Calculated properties

[r2SCAN meta-GGA] Cd₂Pt₅Ti in No. 123: cell volume per atom = 16 Å^3/atom
[r2SCAN meta-GGA] AgGa₃ in No. 166: cell volume per atom = 17 Å^3/atom
[r2SCAN meta-GGA] FeGaMn₂ in No. 44: cell volume per atom = 13 Å^3/atom
[r²SCAN+rVV10] CuMg₂Se₆ in No. 61: cell volume per atom = 21 Å^3/atom
[r2SCAN meta-GGA] dimanganese arsenide (Mn₂As) in No. 129: cell volume per atom = 16 Å^3/atom; vs experiment: volume 14.86 Å³/atom (diffraction)
[r²SCAN+rVV10] Bi2GaAsTe6 in R-3: cell volume per atom = 34 Å^3/atom
[r2SCAN meta-GGA] CaO₆PtSn₂ in No. 65: cell volume per atom = 13 Å^3/atom
[r²SCAN+rVV10] Cs₂IrNaPd₃Te₆ in No. 166: cell volume per atom = 30 Å^3/atom
[r²SCAN+rVV10] ordered PbTe₀.₅Se₀.₅ in No. 166: cell volume per atom = 31 Å^3/atom
[rev-vdW-DF2] Y3C in Immm: cell volume per atom = 25 Å^3/atom
[r²SCAN+rVV10] IPbTe₄Tl₃Zr in No. 14: cell volume per atom = 35 Å^3/atom
[r²SCAN+U+rVV10] CoCsNi₂O₆ in No. 162: cell volume per atom = 14 Å^3/atom
[r2SCAN meta-GGA] CuCo3O6 in C2/m: cell volume per atom = 10 Å^3/atom
[r2SCAN meta-GGA] Al₃Ge₂ReRu₂ in No. 99: cell volume per atom = 14 Å^3/atom
[r2SCAN meta-GGA] AlGeIr in No. 99: cell volume per atom = 16 Å^3/atom
[r2SCAN meta-GGA] B₆TaV₃ in No. 38: cell volume per atom = 9 Å^3/atom
[r2SCAN meta-GGA] delafossite CuLaO₂ in No. 166: cell volume per atom = 18 Å^3/atom; vs experiment: volume 18.10 Å³/atom (diffraction)
[r2SCAN meta-GGA] SrCaNi2H6 in Amm2: cell volume per atom = 11 Å^3/atom
[r²SCAN+rVV10] Al₂BeS₄ in No. 62: cell volume per atom = 16 Å^3/atom
[r2SCAN meta-GGA] indium(I) oxide (In₂O) in No. 205: cell volume per atom = 27 Å^3/atom
[HSE06 hybrid DFT] Ba₂Bi₂Nb₂O₁₂Ti in No. 166: cell volume per atom = 14 Å^3/atom
[HSEsol] HgZnSi2As4 in P2221: cell volume per atom = 22 Å^3/atom
[r²SCAN+U] nickel orthotitanate (Ni₂TiO₄) in No. 227: cell volume per atom = 10 Å^3/atom
[r2SCAN meta-GGA] Ag₂AuLiP₄Si₂ in No. 5: cell volume per atom = 18 Å^3/atom